PBE+D3(BJ) run on WSnS3Se in P3m1, +2% (0001) biaxial strain, out-of-plane dimension fixed finished: theoretical bandgap = 0.00 eV
LDA run on GeSc2Te4 in I-4m2, at 4 GPa finished: theoretical bandgap = 0.00 eV
HSE06 run on SnSi7 in P-43m, biaxially strained by -1% in the (001) plane finished: theoretical bandgap = 0.70 eV
optB88-vdW run on NbS2 in R3m, under an applied pressure of 8 GPa finished: theoretical bandgap = 0.00 eV; vs experiment: NbS2 (P63/mmc) at ambient pressure: band gap 0 eV (a metal, no gap)